{"compound": "MgZnW2O8", "space_group": "P2, no. 3", "method": "HSE06@PBE", "calculated band gap [eV]": 4.87}
{"compound": "ordered Mg0.25Cd0.75Se", "space_group": "Amm2, no. 38", "system": "[100] axis strained uniaxially by -1.5%", "method": "HSE06@PBE", "calculated smallest direct gap [eV]": 1.644}
{"compound": "Ti2S3Se", "space_group": "P3m1", "system": "-1.5% biaxial strain in the (0001) plane", "method": "DFT (LDA)", "density of states within about 0.2 eV of the Fermi level [states/eV per atom]": 0.243}
{"compound": "In2AlAs2Sb", "space_group": "Imm2", "method": "DFT-PBEsol", "remark": "without LO-TO splitting", "highest zone-center phonon [cm⁻¹]": 327}
{"compound": "Cu2GaAlO4", "space_group": "P-3m1, no. 164", "method": "DFT-PBEsol", "remark": "doubtful", "hole mass (harmonic mean over directions) [m_e]": 4.049}
{"compound": "FeSbCl", "space_group": "Pmn21", "system": "on the lattice of FeBiCl", "method": "DFT-PBEsol", "mean distance to the nearest neighbour [Å]": 2.468, "mean distance from the Sb site to its 3 nearest neighbours [Å]": 2.639}
{"compound": "LiPO3", "space_group": "R3m, no. 160", "method": "PBE+D3(BJ)", "electron effective mass [electron masses]": 0.72}
{"compound": "Ba2SrHf3O9", "space_group": "P4/mmm, no. 123", "method": "RPBE", "calculated band gap [eV]": 3.62}
{"compound": "MgH4O2Cl2", "space_group": "C2/m", "method": "DFT-PBE", "shortest distance from Cl to its first shell of neighbours [Å]": 2.206, "longest distance from Cl to its first shell of neighbours [Å]": 2.206}
{"compound": "ordered Ta0.875Nb0.125C", "space_group": "C2/m, no. 12", "system": "under biaxial strain of -1% in the (001) plane", "method": "PET-OMat-S (machine-learned potential)", "energy relative to the unstrained cell [meV/atom]": 3.923, "mean in-plane stress, positive in tension [GPa]": -5.643}
{"compound": "Ge2Sn", "space_group": "I4/mmm, no. 139", "method": "rev-vdW-DF2", "density [g/cm³]": 6.697, "mean distance to the nearest neighbour [Å]": 2.930, "lattice constant a [Å]": 3.528, "lattice constant c [Å]": 10.52, "mean distance from the Sn site to its 8 nearest neighbours [Å]": 3.196}
{"compound": "Be", "space_group": "P63/mmc", "system": "+1.6% biaxial strain in the (0001) plane, other dimensions held", "method": "DFT-PBE", "remark": "doubtful; without LO-TO splitting", "highest zone-center phonon [cm⁻¹]": 777}
{"compound": "B27 TiSi", "system": "under an applied pressure of 20 GPa", "method": "SevenNet-0 (machine-learned potential)", "volume [Å³ per atom]": 13.4}
{"compound": "BaZn4Si3", "space_group": "P4/mmm, no. 123", "method": "r2SCAN+rVV10", "bulk modulus [GPa]": 75}
{"compound": "TiHfS2Se2", "space_group": "P3m1, no. 156", "method": "rev-vdW-DF2", "volume [Å³ per atom]": 22.1}
{"compound": "AgCuIn", "space_group": "Imma, no. 74", "system": "keeping the AgCuHg lattice", "method": "DFT-PBE", "density of states within about 0.2 eV of the Fermi level [states/eV per atom]": 0.307}
{"compound": "Co3Ni3Cu2", "space_group": "Pmm2, no. 25", "method": "EAM (force field)", "volume [Å³ per atom]": 11.2}
{"compound": "K4PtNiH4", "space_group": "P4/mmm", "method": "DFT-PBEsol", "formation energy [eV per atom]": -0.13}
{"compound": "ordered Sn0.25Si0.25Ge0.5", "space_group": "C2/m, no. 12", "system": "under biaxial strain of -2% in the (001) plane", "method": "DFT-PBE", "volume [Å³ per atom]": 25.0}
{"compound": "VCoSi", "space_group": "Pnma, no. 62", "method": "DFT-PBE", "lattice constant a [Å]": 5.958, "lattice constant b [Å]": 3.552, "lattice constant c [Å]": 6.826, "density [g/cm³]": 6.344, "mean distance to the nearest neighbour [Å]": 2.334, "shortest distance from Co to its first shell of neighbours [Å]": 2.244, "measured": "a = 5.954, b = 3.596, c = 6.856 Å (293 K, diffraction, on the paper's own axes)"}
{"compound": "NiMo", "space_group": "P4/mmm, no. 123", "method": "DFT-PBEsol", "density of states within about 0.2 eV of the Fermi level [states/eV per atom]": 1.041, "mean Fermi velocity [10⁵ m/s]": 4.094}
{"compound": "Fe2P", "space_group": "Fm-3m, no. 225", "method": "DFT-r2SCAN", "magnetic moment [μB per atom]": 0.87, "measured": "Fe2P (hexagonal, P-62m): saturation moment per atom = 0.98 μB"}
{"compound": "ordered MoS0.5Se1.5", "system": "isolated sheet, uniaxially strained in-plane by +2%, normal to a shortest lattice vector", "method": "GFN1-xTB (tight binding)", "calculated smallest direct gap [eV]": 1.253}
{"compound": "BaAl2TiO6", "space_group": "R32, no. 155", "system": "under an applied pressure of 4.5 GPa", "method": "DFT-PBE", "calculated smallest direct gap [eV]": 1.616}
{"compound": "GeSc4Te7", "space_group": "P-3m1, no. 164", "system": "(0001) plane strained biaxially by +1.6%, remaining dimensions unchanged", "method": "LDA (VWN)", "calculated band gap [eV]": 0.46}
{"compound": "GaN", "system": "under biaxial strain of -0.75% in the (0001) plane", "method": "vdW-DF2", "energy relative to the unstrained cell [meV/atom]": 1.622, "mean in-plane stress, positive in tension [GPa]": -2.824}
{"compound": "Co2NiAgAl4", "space_group": "Pmmm, no. 47", "method": "DFT-PBE", "magnetic moment [μB per atom]": 0.14}
{"compound": "KLiS2", "space_group": "P3m1", "method": "HSE06@PBE", "calculated band gap [eV]": 2.20}
{"compound": "Ga5AlAs5Sb", "space_group": "P3m1, no. 156", "method": "DFT-PBEsol", "volume [Å³ per atom]": 23.7}
{"compound": "HfTiIr2Si4", "space_group": "Pm", "system": "-2% uniaxial strain along [010]", "method": "DFT-PBEsol", "density of states within about 0.2 eV of the Fermi level [states/eV per atom]": 0.549, "energy relative to the unstrained cell [meV/atom]": 2.748, "uniaxial stress, positive in tension [GPa]": -2.808}
{"compound": "Sr2AlTaO6", "space_group": "P4/mmm, no. 123", "system": "(001) plane strained biaxially by +1.5%, remaining dimensions unchanged", "method": "DFT-r2SCAN", "mean distance to the nearest neighbour [Å]": 2.101, "shortest distance from Ta to its first shell of neighbours [Å]": 1.961, "longest distance from Ta to its first shell of neighbours [Å]": 1.995}
{"compound": "WPtTe4", "space_group": "P-6m2, no. 187", "system": "under an applied pressure of 4 GPa", "method": "rev-vdW-DF2", "density of states within about 0.2 eV of the Fermi level [states/eV per atom]": 0.365}